Simulation summary

[DFT (PBEsol)] β-gallium(III) oxide: volume = 10.6 Å³/atom; vs experimental value: volume = 10.44 Å³/atom (273 K, diffraction)